Calculations on Li5AlSe4 (space group P-42m, #111) with r²SCAN yield a theoretical bandgap energy of 2.81 eV. Experiment gives Li5AlSe4 (monoclinic Li5GaS4-type, P21/m) a band gap of 3.65 eV (powder, diffuse reflectance spectroscopy).
With HSE06, we obtain for BePdW2O8 (space group P42/m, #84) a theoretical direct band gap of 3.66 eV and a theoretical E_gap with SO coupling of 3.64 eV.
Calculations on SiB4CO6 (space group F-43m, #216) with r²SCAN yield a modulus of elasticity in shear of 226 GPa and a modulus of elasticity of 541 GPa.
Calculations on a (103)-oriented surface of HBO2 (metaboric acid) (space group P212121, #19) with r²SCAN yield an E_surf of 0.40 J/m2.
Calculations on Ti7B3 (space group Pmn21) with r²SCAN yield a cell volume per atom of 13.3 Å3/atom.
Calculations on CuZr2MoN4 (space group P-6m2, #187) with r²SCAN yield an E_form of -0.98 eV per atom.
With HSEsol, we obtain for RbPaS3 (space group I4/mcm, #140) a net magnetization of 0.00 μB per atom.
Calculations on SrZnGa2S5 (space group Pca21) with r²SCAN yield a cell volume per atom of 22.9 Å3/atom.
With r2SCAN+rVV10, we obtain for KTl8ScTe6 (space group I4/m, #87) a cell volume per atom of 32.2 Å3/atom.
With r²SCAN, we obtain for CrRu3Ga2 (space group P-3m1, #164) a cell volume per atom of 13.5 Å3/atom.
Calculations on MnPd5 (space group P6/mmm, #191) with r²SCAN yield a bulk modulus B of 144 GPa.
With r²SCAN, we obtain for OsGaAl(010) surface (space group Fdd2, #43) a workfunction of 4.72 eV.